DFT results

Q: What does HSE06 give for Cs2AgIrCl6 (Fm-3m)?
A: The calculated min. direct gap is 2.18 eV.

Task: estimate the PBE result for BaLi2Se4Sn (I-42m).
Answer: calculated min. direct gap 1.61 eV
As measured, it has a band gap of 2.18 eV (tetragonal).

Q: What does HSE06 give for cubic spinel In2S4Zn?
A: The calculated min. direct gap is 2.56 eV.
In the lab, In2S4Zn (hexagonal, P63mc) shows a band gap of 2.4 eV (powder, UV-vis diffuse reflectance).

Q: What does r2SCAN give for CuLa2NiO5 (C2/c)?
A: The calculated min. direct gap is 0.95 eV.

Task: estimate the HSE06 result for AuBiCs2F6 (Fm-3m).
Answer: calculated min. direct gap 3.57 eV

Q: What does r2SCAN give for KCo3O6 (P-31m)?
A: The calculated min. direct gap is 0.57 eV.

Task: estimate the r2SCAN+rVV10 result for MoP3S2 (P-3m1).
Answer: calculated min. direct gap 1.59 eV

Task: estimate the HSE06 result for Na2Ca6O7 (P-3m1).
Answer: calculated min. direct gap 1.88 eV

Q: What does r2SCAN+U give for F6FePb2 (Cmce)?
A: The calculated min. direct gap is 2.00 eV.

Q: What does HSEsol give for Cu2HfHgTe4 (P-42m)?
A: The calculated min. direct gap is 1.56 eV, the calculated band-gap energy (incl. SOC) is 1.41 eV, the theoretical density is 7.30 g cm⁻³ and the formation energy with respect to competing phases is 30 meV atom⁻¹.

Q: What does HSE06 give for AuLiS2 (C2/m)?
A: The calculated min. direct gap is 1.86 eV, the theoretical density is 5.71 g cm⁻³ and the formation energy with respect to competing phases is 63 meV atom⁻¹.

Task: estimate the HSE06 result for Bi2O3 (P-3m1).
Answer: calculated min. direct gap 2.43 eV
When Bi2O3 (β, tetragonal, P-421c) is measured, the band gap is 2.58 eV.

Q: What does HSE06 give for Li13Sb3Te2 (C2/m)?
A: The calculated min. direct gap is 1.97 eV.

Task: estimate the HSE06 result for Dy2O4Sr (Pnma) (remark: 4f levels left out).
Answer: calculated min. direct gap 5.25 eV

Q: What does r2SCAN give for Br5Cs2NbO (I4mm)?
A: The calculated min. direct gap is 1.72 eV.

Q: What does HSE06 give for δ-AlHO2 (Pmn2_1)?
A: The calculated min. direct gap is 7.87 eV.